DFT results

1T-SnSSe, +3.6% uniaxial strain along [11-20] by r²SCAN+D3(BJ) => volume per atom 25.0 Å³/atom
tetragonal AlFeBi₂O₆ in P4/mmm, no. 123 by GGA-PBE => volume per atom 11.1 Å³/atom
FeB-type YPt in Pnma, -1.2% uniaxial strain along [001] by GGA-PBEsol => volume per atom 21.3 Å³/atom
tetragonal Al₆MoTi in P4/mmm, no. 123, -2.4% biaxial strain in the (001) plane by DFT-LDA => volume per atom 14.2 Å³/atom
rhombohedral InRb₃O₂ in R3̄c, no. 167 by GGA-PBE => volume per atom 33.5 Å³/atom
monoclinic ordered Cd₀.₇₅Zn₀.₂₅Se in Pm, no. 6, at 2 GPa by CHGNet 0.3.0 (machine-learned potential) => volume per atom 27.1 Å³/atom
orthorhombic ordered Mg₀.₂₅Zn₀.₇₅O in Amm2, no. 38, +2.25% uniaxial strain along [001] by rigid-ion Morse (force field) => volume per atom 12.4 Å³/atom
trigonal ordered Ga₀.₅Al₀.₅As in P3m1, no. 156 by revPBE => volume per atom 24.2 Å³/atom
cubic ScAgKCsCl₆ in F4̄3m, no. 216 by r²SCAN => volume per atom 28.0 Å³/atom
PbTiO3 in Pm-3m, at 5 GPa by revTPSS => volume per atom 11.9 Å³/atom [measured: PbTiO3 (P4mm) at ambient pressure: volume = 12.67 Å³/atom (158 K, diffraction)]
rocksalt TiN, +3% biaxial strain in the (001) plane by optB86b-vdW => volume per atom 9.9 Å³/atom [measured: unstrained TiN (Fm-3m): volume = 9.49 Å³/atom (diffraction)]
hexagonal MoTiS₂Te₂ in P6̄m2, no. 187, +1% biaxial strain in the (0001) plane by DFT-LDA => volume per atom 20.9 Å³/atom
cubic PtGe in F4̄3m, no. 216 by GGA-PBE => volume per atom 22.3 Å³/atom [measured: PtGe (Pnma): volume = 16.14 Å³/atom (diffraction)]
Cu2CdSnO4 in C2/m, +2% biaxial strain in the (001) plane by PBE+D3(BJ) => volume per atom 14.7 Å³/atom
rhombohedral ordered In₀.₄Ga₀.₂Al₀.₄Sb in R3m, no. 160 by PBE+D3 => volume per atom 32.3 Å³/atom
monoclinic ordered In₀.₂₅Ga₀.₇₅Se in Cm, no. 8, -1.6% biaxial strain in the (100) plane by rev-vdW-DF2 => volume per atom 25.6 Å³/atom
rhombohedral CdCs₂S₂O₆ in R3̄m, no. 166, at 6 GPa by GGA-PBEsol => volume per atom 15.5 Å³/atom
In2GeSiO7 in Pm by GGA-PBE => volume per atom 12.8 Å³/atom
monoclinic Ti₃WSi₂Ge₂ in Pm, no. 6, -1.2% biaxial strain in the (001) plane by GGA-PBEsol => volume per atom 14.8 Å³/atom
B1 PbS, +0.75% uniaxial strain along [001] by DFT-LDA => volume per atom 25.2 Å³/atom [measured: unstrained PbS (Fm-3m): volume = 26.15 Å³/atom (diffraction)]
tetragonal NiPt₂Fe in P4/mmm, no. 123, +3% biaxial strain in the (110) plane by GGA-PBE => volume per atom 14.3 Å³/atom
tetragonal PbAl₂MgO₆ in P4/mmm, no. 123, at 1.5 GPa by GGA-PBEsol => volume per atom 10.2 Å³/atom
WSi3O8 in C2 by GGA-PBE => volume per atom 16.6 Å³/atom
orthorhombic ordered PbZr₀.₅Ti₀.₅O₃ in Pmm2, no. 25, +1.6% biaxial strain in the (001) plane by SevenNet-l3i5+D3(BJ) (machine-learned potential) => volume per atom 14.0 Å³/atom